According to LDA, AlB2-type scandium diboride (remark: doubtful; without LO-TO splitting) has a highest Γ-point phonon frequency of 785 1/cm.
At the PET-MAD-S 1.6 (machine-learned potential) level, ZnGeN2 (R-3m) (remark: without LO-TO splitting) shows a highest Γ-point phonon frequency of 674 1/cm. As measured, ZnGeN2 (Pna21) has a highest zone-centre phonon of 785.9 cm⁻¹ (single crystal, polarized micro-Raman).
At the PBEsol level, ordered Mg<sub>0.5</sub>Zn<sub>0.5</sub>O (R3m) (remark: without LO-TO splitting) shows a highest Γ-point phonon frequency of 542 1/cm.
At the PBE level, B1 lead monoselenide (external pressure of 4 GPa) (remark: without LO-TO splitting) shows a highest Γ-point phonon frequency of 66 1/cm. When PbSe (NaCl type, Fm-3m) at ambient pressure is measured, the zone-centre TO phonon is 44 cm⁻¹ (77 K).
According to PBEsol, NaCl-type tin monoarsenide (external pressure of 4.5 GPa) (remark: without LO-TO splitting) has a highest Γ-point phonon frequency of 121 1/cm.
According to PBEsol, Ta<sub>3</sub>Al<sub>5</sub> (P4/mmm) (remark: without LO-TO splitting) has a highest Γ-point phonon frequency of 325 1/cm.
According to PBEsol, LiPtAl<sub>2</sub> (Fm-3m) (remark: without LO-TO splitting) has a highest Γ-point phonon frequency of 431 1/cm.
At the EAM (force field) level, hexagonal close-packed rhenium (external pressure of 8 GPa) (remark: without LO-TO splitting) shows a highest Γ-point phonon frequency of 255 1/cm.
According to PBE, AlBP<sub>2</sub> (P-4m2) (ε<sub>biax</sub> = -1.5% in the (110) plane) (remark: without LO-TO splitting) has a highest Γ-point phonon frequency of 666 1/cm.
At the r²SCAN level, Ru<sub>3</sub>Ag (P4/mmm) (remark: without LO-TO splitting) shows a highest Γ-point phonon frequency of 202 1/cm.
According to PET-OMAD-S (machine-learned potential), Ti3InN (Pm-3m) (remark: without LO-TO splitting) has a highest Γ-point phonon frequency of 609 1/cm.
At the PBEsol level, lucabindiite (KAs<sub>4</sub>O<sub>6</sub>Cl) (remark: without LO-TO splitting) shows a highest Γ-point phonon frequency of 795 1/cm.